Calculations on Zn3P2O8 (No. 15) (uniaxial strain ∥ [010]: +2.4%) with PBE yield a volume per atom of 14 Å³/atom. In experiments on unstrained Zn3P2O8 (C2/c), the volume is 12.80 Å³/atom (diffraction).